Simulation summary

Task: estimate the DFT (r2SCAN) result for Mg3B4O in R-3m, no. 166.
Answer: formation energy -0.85 eV per atom

Task: estimate the phonons alone in r2SCAN, at 300 K result for NdZn4 in Cmcm.
Answer: mean free path of electrons at 300 K in r2SCAN 6.1 nm

Q: What does DFT (r2SCAN) give for BaCaSn2Te2O12 in P-3?
A: The lattice thermal conductivity in its best direction at 300 K by the Boltzmann equation in r2SCAN is 7.81 W/(m K).

Task: estimate the DFT (r2SCAN) result for LiGeS2 in R-3m, no. 166.
Answer: volume 17.0 Å³ per atom

Q: What does DFT (r2SCAN) give for the D03 NiFe3(331) surface?
A: The work function is 4.34 eV.

Task: estimate the Boltzmann equation in r2SCAN+rVV10, with Rh's mass set to 192 result for RhBiS in P213, no. 198 (temperature: 300, mass of: Rh, mass: 192.0).
Answer: mean lattice thermal conductivity at 300 K by the Boltzmann equation in r2SCAN, with one element's mass changed 17.17 W/(m K), lattice thermal conductivity in its best direction at 300 K by the Boltzmann equation in r2SCAN, with one element's mass changed 17.17 W/(m K), lattice thermal conductivity in its worst direction at 300 K by the Boltzmann equation in r2SCAN, with one element's mass changed 17.17 W/(m K), ratio of the best direction's lattice thermal conductivity to the worst's at 300 K by the Boltzmann equation in r2SCAN, with one element's mass changed 1.00, mean lattice thermal conductivity with one isotope of each element at 300 K by the Boltzmann equation in r2SCAN, with one element's mass changed 17.24 W/(m K) and mean width of the phonons, as a share of their frequency, at 300 K by the Boltzmann equation in r2SCAN, with one element's mass changed 0.20 %

Q: What does r2SCAN+rVV10 give for SnAuTe in P213, no. 198?
A: The shear modulus is 26 GPa and the Young's modulus is 70 GPa.

Task: estimate the hybrid DFT (HSE06) result for RhIr2 in Immm.
Answer: magnetic moment 0.00 μB per atom

Task: estimate the hybrid DFT (HSE06) result for Nb4ZnS8 in F-43m, no. 216.
Answer: calculated least direct gap 0.53 eV

Task: estimate the DFT (r2SCAN) result for AlZnCsAs2 in I-4m2, no. 119.
Answer: bulk modulus 34 GPa

Q: What does a thermal average over PBEsol's bands (fitted to HSE06's) give for HoLiSe2 in R-3m, no. 166 (carriers: electrons)?
A: The electrons' conductivity mass on HSE06's bands is 0.412 mₑ.

Task: estimate the DFT (r2SCAN) result for Ni2Fe in I41/amd, no. 141.
Answer: largest atomic moment 3.07 μB, magnetisation 1.58 T, size of the spin polarisation at Fermi level 71 % and lead of parallel spins over the best other order 75 meV per magnetic atom
Experiment gives Ni2Fe (alloy, Fm-3m) a saturation moment per atom of 1.444 μB (2 K, SQUID).

Task: estimate the HSE06+D3 result for PF3 in P63mc.
Answer: calculated band gap 7.35 eV

Task: estimate the PBEsol, with the gap widened to HSE06's result for indium monotelluride in P63/mmc, no. 194 (carriers: holes).
Answer: electronic permittivity with the gap widened to HSE06's 7.6 and static permittivity with the gap widened to HSE06's 9.8

Q: What does r2SCAN+U give for monoclinic lanthanum nickel manganite?
A: The bulk modulus is 167 GPa.

Task: estimate the PBEsol with the coupling to phonons result for Bi2La in C2/m, no. 12.
Answer: Sommerfeld coefficient γ 4.23 mJ/(mol K²)

Task: estimate the DFT (r2SCAN) result for the (001) surface of DyCo2B2 in I4/mmm (no spin).
Answer: surface energy 2.05 J/m²

Q: What does r2SCAN+rVV10 give for Cd4BaSe2S3 in P-4m2, no. 115?
A: The shear modulus is 18 GPa and the Young's modulus is 49 GPa.

Task: estimate the DFT (r2SCAN) result for In3LiSe4 in Pm-3m, no. 221.
Answer: density 5.95 g/cm³, energy above competing phases 97 meV/atom, cohesive energy 3.13 eV/atom and states at Fermi level 0.21 per eV per atom

Q: What does r2SCANh give for PtZn2Si in I-42d?
A: The magnetic moment is 0.00 μB per atom.

Task: estimate the Boltzmann equation in r2SCAN result for zinc orthovanadate in R-3m, no. 166 (temperature: 300).
Answer: mean lattice thermal conductivity in r2SCAN at 300 K 3.3 W/(m K), lattice thermal conductivity in its worst direction at 300 K by the Boltzmann equation in r2SCAN 2.89 W/(m K), ratio of the best direction's lattice thermal conductivity to the worst's at 300 K by the Boltzmann equation in r2SCAN 1.46, mean width of the phonons, as a share of their frequency, at 300 K by the Boltzmann equation in r2SCAN 4.75 % and share of the lattice thermal conductivity that is tunnelling between modes at 300 K by the Boltzmann equation in r2SCAN 14.49 %

Task: estimate the HSE06+D3 result for CdAgRbTe2 in I-4m2, no. 119.
Answer: volume 30.0 Å³ per atom

Task: estimate the DFT (r2SCAN) result for VNb7C8 in Fm-3m, no. 225.
Answer: volume 11.0 Å³ per atom

Q: What does r2SCAN+rVV10 give for disilicon tritelluride in P-31m, no. 162?
A: The calculated band gap is 0.00 eV.
As measured, Si2Te3 (P-31c) has a band gap of 2.2 eV.

Q: What does DFT (r2SCAN) give for the BaCsSb(100) surface in Pnma, no. 62?
A: The ionization energy is 2.18 eV.

Q: What does DFT (r2SCAN) give for Ba7SrBi4Al4O24 in P-43m?
A: The volume is 13.3 Å³ per atom.

Task: estimate the G0W0@r2SCAN, with spin-orbit coupling where it matters, averaged at 300 K, over all directions result for NbKSe2 in Cm, no. 8.
Answer: mean electron mass by G0W0 2.90 mₑ

Task: estimate the DFT (r2SCAN) result for Y2LaLi in R-3m, no. 166.
Answer: density 4.19 g/cm³, cohesive energy 3.32 eV/atom and states at Fermi level 0.921 per eV per atom

Q: What does r2SCAN+rVV10 give for Sn3ZnFe5Ti3 in P3m1, no. 156?
A: The density is 8.04 g/cm³, the energy above competing phases is 96 meV/atom, the cohesive energy is 4.41 eV/atom and the states at Fermi level is 0.47 per eV per atom.

Task: estimate the Boltzmann equation in r2SCAN+rVV10 result for SnK5P3 in P21/c, no. 14 (temperature: 300).
Answer: mean lattice thermal conductivity in r2SCAN with dispersion forces at 300 K 0.63 W/(m K), lattice thermal conductivity in its worst direction at 300 K by the Boltzmann equation in r2SCAN 0.53 W/(m K), ratio of the best direction's lattice thermal conductivity to the worst's at 300 K by the Boltzmann equation in r2SCAN 1.38, mean width of the phonons, as a share of their frequency, at 300 K by the Boltzmann equation in r2SCAN 4.21 % and share of the lattice thermal conductivity that is tunnelling between modes at 300 K by the Boltzmann equation in r2SCAN 40.58 %

Q: What does r2SCAN+rVV10 give for the selenium(IV) oxide(112) surface in P41212, no. 92 (remark: perhaps lowered by a distortion)?
A: The surface energy is 0.31 J/m².

Task: estimate the r2SCAN+rVV10 result for Sn3MgGe4Te8 in R3m, no. 160.
Answer: bulk modulus 37 GPa